BiAu₅S₄ (space group P1̄, no. 2), (100) face, slab thickness = 8.1 Å | r2SCAN+SOC | VBM depth below vacuum 5.4 eV
Pt₆MnMg₅ (space group Immm, no. 71), (001) face, slab thickness = 12.4 Å | PBEsol+DMFT | highest long-lived on-site d-electron moment in the paramagnetic (PM) phase 3.894 μ_B | largest unscreened (instantaneous) d-shell local moment 3.990 μ_B
Ti₄La₃CaO₁₂ (space group Pm, no. 6), neutral O vacancy (V_O) (site 6 of 8), simulation box of 40 atoms | r²SCAN | avg. 1NN radial relaxation around the defect (+ outward, − inward) -0.008 angstrom | maximum host-atom displacement 0.099 angstrom
Ba₅Sb₄ (space group Cmce, no. 64), (001) face, slab thickness = 13.5 Å | PBEsol | surface energy per unit area 0.4 J/m2
Sn₇Pd₄Sr₃ (space group P1̄, no. 2), Au incorporated on the Pd sublattice (Au_Pd) (5-fold site), on 1 of 8 sublattice sites | HSE06 (remark: doubtful: it includes the strain energy of another functional's geometry) | substitution energy E_sub 0.7 eV
Ge2BiSbSe5 (space group Cm), neutral Sb vacancy, 36-atom cell | r²SCAN | avg. 1NN radial relaxation around the defect (+ outward, − inward) 0.075 angstrom | maximum host-atom displacement 0.328 angstrom
Ni₂HfAs₂ (space group P3̄m1, no. 164), neutral Hf vacancy (V_Hf), simulation box of 30 atoms | OFR2 | electronic DOS in a window of about ±0.4 eV centered on the Fermi energy 0.623 states/eV per atom
Nb₂ScB₆ (space group P6/mmm, no. 191), (101̄0) face, slab thickness = 18.6 Å | EV93 | electronic DOS in a window of about ±0.2 eV centered on the Fermi energy 0.221 states/eV per atom
AuBa₂O₂I (space group R3̄m, no. 166), (112̄0) face, slab thickness = 6.5 Å | sX-LDA (remark: doubtful: it includes the strain energy of another functional's geometry) | surface energy per unit area 0.5 J/m2
BiIn₅Ag₂Ni₂ (space group P3m1, no. 156), (112̄0) face, slab thickness = 4.5 Å | HSE06 | work function 4.0 eV
majindeite (Mo₃Mg₂O₈), Bi incorporated on the Mg sublattice (Bi_Mg) (6-fold site), on 1 of 4 sublattice sites | r²SCAN (remark: doubtful: this method may have relaxed the cell to another structure than the given one) | computed largest gap near EF 0.767 eV | computed energy separation between the highest filled and lowest empty states 0.000 eV
BiBaLi (space group P6₃/mmc, no. 194), (112̄0) face, slab thickness = 5.0 Å | PBEsol | VBM depth below vacuum 2.8 eV
CoNiCu3 (space group R3m), (11-20) surface, 7.4 Å film | r2SCAN+rVV10 (remark: doubtful: it includes the strain energy of another functional's geometry) | surface energy per unit area 2.4 J/m2
ScRhCoIn (space group F-43m), (110) surface, 8.8 Å film | MVS | work function 4.1 eV
AcOBr (space group P4/nmm), neutral Br vacancy, 24-atom cell | DD-r2SCANH | computed largest gap near EF 3.908 eV | computed energy separation between the highest filled and lowest empty states 1.664 eV | total magnetization of the cell 1 μ_B | maximum spin magnetic moment on a single atom 0.028 μ_B
AgC₂N₃ (space group Pnma, no. 62) | r²SCAN (remark: doubtful) | unit-cell edge length b 3.540 angstrom [lab value: a = 16.133, b = 3.612, c = 5.983 Å (diffraction, on the paper's own axes)]
SnPd₆La₂ (space group P3̄m1, no. 164) | HSE06 | computed energy band gap 0.0 eV
RhZr₆Sb₂ (space group P31m, no. 157), neutral interstitial H atom (Hᵢ), 27-atom host supercell, chemical potentials taken from the elemental phases | HSE06 (remark: doubtful: it includes the strain energy of another functional's geometry) | E_form -0.7 eV
Zn₅Cd₃O₈ (space group P3m1, no. 156), Ni incorporated on the Zn sublattice (Ni_Zn) (site 5 of 5), on 1 of 15 sublattice sites | SOGGA (remark: doubtful: it includes the strain energy of another functional's geometry) | substitution energy E_sub 2.3 eV
GaAuCr₄C₂ (space group P6̄m2, no. 187), neutral C vacancy (V_C), 32-atom host supercell, chemical potentials taken from the elemental phases | PBEsol | E_form 0.7 eV
ZnRu₅Nb₄ (space group P4/mmm, no. 123) | HSE06 | electronic DOS in a window of about ±0.2 eV centered on the Fermi energy 0.632 states/eV per atom
epsilon-Fe2N-type W₂C, (112̄0) face, slab thickness = 10.4 Å | r²SCAN | work function 3.8 eV [lab value: W2C (phase not stated): work function 4.58 eV (thermionic emission)]
Ga₂In₅P₄As₃ (space group Cm, no. 8), Si incorporated on the P sublattice (Si_P) (site 3 of 4), on 1 of 12 sublattice sites | r²SCAN | lattice parameter a 7.173 angstrom | unit-cell edge length b 4.142 angstrom | unit cell dimension c 24.03 angstrom | average distance from the dopant site to its 4 nearest neighbors 2.544 angstrom | relative variation of the volume per atom 0.274 %
Ti₂SiO₆ (space group Cc, no. 9) | PBEsol (remark: doubtful) | reciprocal of the direction-averaged inverse hole effective mass 2.538 mₑ